BFHO$_{4}$V (P2$_{1}$2$_{1}$2$_{1}$, No. 19); r²SCAN+U+rVV10; theoretical smallest direct gap 2.76 eV
GeO$_{6}$Si$_{2}$ (C2/c, No. 15); HSE06; theoretical smallest direct gap 5.92 eV; theoretical band-gap energy (incl. SOC) 5.78 eV; density 3.82 g cm⁻³; energy above the convex hull of competing phases 90 meV/atom
AlAs$_{3}$Ca$_{3}$ (Pnma, No. 62); HSE06; theoretical smallest direct gap 1.35 eV
CsI$_{5}$Th$_{2}$ (Pbcm, No. 57); HSE06; theoretical smallest direct gap 0.65 eV
orthorhombic Y2Mo3O12 (Pbcn); HSE06; theoretical smallest direct gap 5.54 eV
BCPSi (Pmm2, No. 25); r²SCAN+rVV10; theoretical smallest direct gap 0.62 eV
N$_{2}$NaTa (R-3m, No. 166); r2SCAN; theoretical smallest direct gap 2.21 eV
orthorhombic copper zinc silicon selenide; HSE06; theoretical smallest direct gap 1.68 eV; theoretical band-gap energy (incl. SOC) 1.64 eV [measured: smallest direct gap 2.35 eV (wurtz-stannite, 300 K), band gap 2.35 eV (roughly, a direct gap, at room temperature, by electrolyte electroreflectance, on a single crystal)]
Al$_{3}$F$_{11}$ (P2$_{1}$/c, No. 14); HSE06; theoretical smallest direct gap 6.98 eV
Ac$_{4}$AsBrO$_{8}$Si$_{2}$ (P2$_{1}$/m, No. 11); r²SCAN+rVV10; theoretical smallest direct gap 2.62 eV
MgS$_{2}$Sn (Cmc2$_{1}$, No. 36); HSE06+D3; theoretical smallest direct gap 2.21 eV; density 3.69 g cm⁻³
CsO$_{4}$RbSc$_{2}$ (Pc, No. 7); HSE06; theoretical smallest direct gap 5.13 eV
AgS$_{2}$Sc (I-42d, No. 122); HSE06; theoretical smallest direct gap 3.19 eV; theoretical band-gap energy (incl. SOC) 2.77 eV
O$_{5}$SbTa (Cc, No. 9); HSE06; theoretical smallest direct gap 4.19 eV; density 7.72 g cm⁻³; energy above the convex hull of competing phases -12 meV/atom
K2CaF4 (I4/mmm); HSE06; theoretical smallest direct gap 8.07 eV
pyrochlore Lu2V2O7 (Fd-3m); r²SCANh; theoretical smallest direct gap 1.56 eV; density 7.77 g cm⁻³; energy above the convex hull of competing phases 39 meV/atom
B$_{2}$O$_{5}$Th (P321, No. 150); PBE0; theoretical smallest direct gap 7.23 eV; theoretical band-gap energy (incl. SOC) 7.12 eV; density 7.71 g cm⁻³; energy above the convex hull of competing phases 53 meV/atom [measured: B2O5Th (monoclinic, C2/m): density 5.53 g/cm³]
IrO$_{6}$Sr$_{3}$ (R-3c, No. 167); HSE06; theoretical smallest direct gap 2.30 eV
Ba$_{2}$BiO$_{6}$Sc (Fm-3m, No. 225); HSE06; theoretical smallest direct gap 3.55 eV; theoretical band-gap energy (incl. SOC) 3.55 eV
AgBe2AlS4 (I-4); HSE06; theoretical smallest direct gap 3.80 eV
Cd$_{3}$F$_{6}$SSn (Pc, No. 7); HSE06; theoretical smallest direct gap 2.55 eV
double perovskite barium magnesium tungstate; HSE06; theoretical smallest direct gap 4.47 eV; density 7.23 g cm⁻³; energy above the convex hull of competing phases -44 meV/atom
Ge$_{2}$SiSn (I-42d, No. 122); HSE06; theoretical smallest direct gap 1.05 eV; theoretical band-gap energy (incl. SOC) 0.87 eV
B$_{3}$LiN$_{6}$Sr$_{4}$ (Im-3m, No. 229); HSE06; theoretical smallest direct gap 4.16 eV